Simulation summary

Hf₃MgC in Pm3̄m / DFT-r2SCAN / theoretical band gap Eg 0.00 eV
Al₂Cu₃Ru₂Nb in P3m1 / DFT (LDA) / theoretical band gap Eg 0.00 eV
Na2CAs2 in I4/mmm / WC / theoretical band gap Eg 0.85 eV
TaMoPt4 in Pmmm / v2-sregTM / theoretical band gap Eg 0.00 eV
Ti₂YN₃ in I4/mmm, (001) in-plane biaxial strain of +2% / DFT-r2SCAN / theoretical band gap Eg 0.00 eV
RhCo2Ir2Al5 in P4/mmm / LAK / theoretical band gap Eg 0.00 eV
V₅Se₂S₂ in C2/m, (001) in-plane biaxial strain of +1.2% / DFT-PBEsol / theoretical band gap Eg 0.00 eV
Ni₇Nb₆ in R3̄m / HSE03 / theoretical band gap Eg 0.00 eV
Ti₃Ta₅ in Im3̄m / DFT-HSE06 / theoretical band gap Eg 0.00 eV
NaCl-type barium sulfide, +2.4% biaxial (111) strain at constant perpendicular cell length / DFT-PBEsol / theoretical band gap Eg 2.06 eV [lab value: unstrained BaS (Fm-3m): band gap 3.78 eV]
Ru3Co in Immm, on the lattice of Fe3Co / DFT-r2SCAN / theoretical band gap Eg 0.00 eV
BiPTe₂S₄ in P1 / ωB97X / theoretical band gap Eg 6.27 eV
CoIrFe₄Ge₂ in P4̄m2 / DFT-HSE06 / theoretical band gap Eg 0.00 eV
Sc2YS in R-3m / DFT (LDA) / theoretical band gap Eg 0.00 eV
Pb₂RaP₂ in P3̄m1 / SCAN0 / theoretical band gap Eg 1.14 eV
Zr₃Ba₄Se₁₀ in I4/mmm, with the lattice vectors of Ba₄Zr₃S₁₀ / DFT-PBEsol / theoretical band gap Eg 0.00 eV
InBa₂O₃F in P4/nmm / DFT-HSE06 / theoretical band gap Eg 3.62 eV [lab value: band gap 4.28 eV (powder, diffuse reflectance)]
Hg₂MgS₃ in Imm2 / M06-HF / theoretical band gap Eg 6.08 eV
PbSi₃ in P3m1 / DFT-r2SCAN / theoretical band gap Eg 0.00 eV
W₂HfTa in Fm3̄m, with the lattice vectors of TaNbW₂ / vdW-DF2 / theoretical band gap Eg 0.00 eV
SbAlF₆ in R3̄ / GW (G0W0@HSE06) / theoretical band gap Eg 8.06 eV
ZrTeFI in R3m, R3m ordered phase, 55% dissimilar pairs / GW (G0W0@PBE) / theoretical band gap Eg 1.56 eV
GeH₄ (germane) in P2₁2₁2₁ / GW (G0W0@HSE06) / theoretical band gap Eg 9.45 eV
chalcopyrite magnesium silicon nitride / WC / theoretical band gap Eg 3.39 eV [lab value: MgSiN2 (Pna21): band gap 5.6 eV (X-ray emission and absorption)]
Rh3Pb2S2 in R-3m, -0.8% biaxial strain in the (0001) plane / TPSS / theoretical band gap Eg 0.00 eV
ZnCd₅S₃Se₃ in P3m1, -2.25% biaxial (101̄0) strain at constant perpendicular cell length / AM05 / theoretical band gap Eg 0.94 eV
cyclodecasulfur (sulfur) / PBEsol+D3 / theoretical band gap Eg 1.79 eV [lab value: S (Fddd): band gap 2.65 eV (298 K)]
pyrite-type SiN₂, ε_[001] = -2.4%, uniaxial / HSE12 / theoretical band gap Eg 7.44 eV
COSe in R3m, with the lattice vectors of COS / DD-RSH-CAM / theoretical band gap Eg 6.53 eV
NbLuSr₂O₆ in C2/m / DFT-HSE06 / theoretical band gap Eg 4.89 eV
ZrGe in Pnma, -2.25% biaxial strain in the (001) plane / rMS-RPBEl / theoretical band gap Eg 0.00 eV [lab value: unstrained ZrGe (Pnma): band gap 0 eV (metallic, no gap)]
In₅Ti₃ in Pmmm / AM05 / theoretical band gap Eg 0.00 eV